1. ZnTe (space group F$\bar{4}$3m, cubic): bond-order (force field) volume per atom 27 Å3/atom [observed: volume = 28.22 Å³/atom (diffraction)]
2. VNbTa$_2$O$_{10}$ (space group Pm, monoclinic), biaxially strained by +2% in the (100) plane: r2SCAN meta-GGA volume per atom 14 Å3/atom
3. Cu3Au-type MnNi$_3$: SCAN volume per atom 11 Å3/atom [observed: volume = 11.60 Å³/atom (diffraction)]
4. rhombohedral TiBaO$_3$: r2SCAN meta-GGA volume per atom 13 Å3/atom [observed: volume = 12.84 Å³/atom (diffraction)]
5. FeNaAs (space group P4/nmm, tetragonal), biaxially strained by -1.2% in the (001) plane: DFT (PBEsol) volume per atom 17 Å3/atom
6. CSi$_3$O$_8$ (space group Fmm2, orthorhombic): DFT-LDA volume per atom 15 Å3/atom
7. NiPtHf$_2$Si$_4$ (space group Pm, monoclinic): DFT (PBE) volume per atom 16 Å3/atom
8. NbTaLi$_2$O$_6$ (space group I4mm, tetragonal), biaxially strained by +1.5% in the (001) plane: PET-OMat-S+D3(BJ) (machine-learned potential) volume per atom 13 Å3/atom
9. Ir$_3$PtGeSi$_3$ (space group Pm, monoclinic): DFT (PBE) volume per atom 15 Å3/atom
10. Ba2Pd7Hg3O14 (space group C2/m), +1.2% uniaxial strain along [001]: PET-OMAD-S (machine-learned potential) volume per atom 14 Å3/atom [observed: unstrained Ba2Pd7Hg3O14 (C2/m): volume = 13.79 Å³/atom (diffraction)]
11. PtSn$_2$ZrTe$_8$ (space group C2/m, monoclinic): r2SCAN meta-GGA volume per atom 33 Å3/atom
12. Ni$_3$CuLi$_3$O$_8$ (space group R$\bar{3}$m, rhombohedral): DFT (PBE) volume per atom 9 Å3/atom